Calculated properties

We ran PBE on rock-salt barium sulfide and found that its average volume per atom is 33.5 Å3/atom. Experiment gives it a volume of 32.58 Å³/atom (diffraction).